Computed values

* alpha-iron disilicide: rev-vdW-DF2 volume 12.5 Å³ per atom [experiment: volume 12.47 Å³/atom (diffraction)]
* ordered Ga0.5In0.5As0.25Sb0.75 (R3m): LDA volume 29.4 Å³ per atom
* ThSi2-type YSi2 (I41/amd), +3% uniaxial strain along [100]: PBEsol density of states within about 0.2 eV of the Fermi level 0.413 states/eV per atom, energy relative to the unstrained cell 2.780 meV/atom, uniaxial stress, positive in tension 1.867 GPa
* MgZn3Se2STe (Cm): PBEsol formation energy -0.73 eV per atom
* PtCu (Pm-3m): EAM (force field) (remark: without LO-TO splitting) highest zone-center phonon frequency 212 cm⁻¹
* Ca1 S2 Y1 (R-3m): PBEsol elastic Debye temperature 440.9 K
* NbIr3 (Pm-3m), +1% uniaxial strain along [111]: r²SCAN (remark: without LO-TO splitting) highest zone-center phonon frequency 173 cm⁻¹
* LaInSeS (Pm): HSE06 (remark: without LO-TO splitting) highest zone-center phonon frequency 205 cm⁻¹
* Al1 Co3 In2 Ir3 Sc3 (Imm2): PBEsol volume 14.9 Å³ per atom
* Ag1 Cs1 S1 (P63/mmc): LDA volume 27.0 Å³ per atom
* potassium hexaiodotellurate (Fm-3m): AM05 lowest optical phonon at the zone centre (negative if imaginary) -28.61 cm⁻¹
* N1 Sn1 Ti2 (P63/mmc): r²SCAN resistivity at 300 K 27.7 μΩ cm
* ordered Mg0.25Zn0.75S0.25Te0.75 (Amm2): optPBE-vdW transverse speed of sound in a polycrystal 1.989 km/s, elastic Debye temperature 216.7 K
* Cu1 Ga1 Ni1 Ru1 (F-43m): r²SCAN lowest optical phonon at the zone centre (negative if imaginary) 185.4 cm⁻¹, electron-phonon coupling constant λ 0.294, electrons' mean free path at 300 K 5.797 nm
* H6 Li1 Na2 Rh1 (P-3m1), biaxial ε_∥ = -0.8%, (0001) plane: PET-MAD-S 1.6 (machine-learned potential) volume 11.3 Å³ per atom
* Ge4 O3 S5 (P1): r2SCAN+rVV10 energy of mixing from GeO2 and GeS2 in the P41212 structure 59.55 meV/atom
* C1 Ge1 Si6 Sn4 (P1): HSE06 volume 22.3 Å³ per atom
* ordered MgTe0.25Se0.75 (Pm-3m), biaxial ε_∥ = +1%, (111) plane: HISS (remark: without LO-TO splitting) highest zone-center phonon frequency 263 cm⁻¹
* B4 W1 Y1 (P6/mmm): PET-OMat-S (machine-learned potential) lowest optical phonon at the zone centre (negative if imaginary) 142.0 cm⁻¹
* stannite Ag2CdGeSe4 (I-42m): PET-MAD-S 1.6+D3(BJ) (machine-learned potential) bulk modulus 52 GPa
* Mo1 V5 (Cmmm): PBEsol volume 13.3 Å³ per atom
* Al2Ga2GeSb2Te (C2): HSE06 highest zone-centre vibration of the computed cell 358.0 cm⁻¹, energy of mixing from Ga4GeSb2Te and Al4GeSb2Te in the I-42m structure 1.271 meV/atom
* Fe4 Nb1 Sb4 V3 (P-43m): PBEsol formation energy -0.29 eV per atom
* Mg3 Ti4 (P6/mmm): HSE06 computed band gap 0.00 eV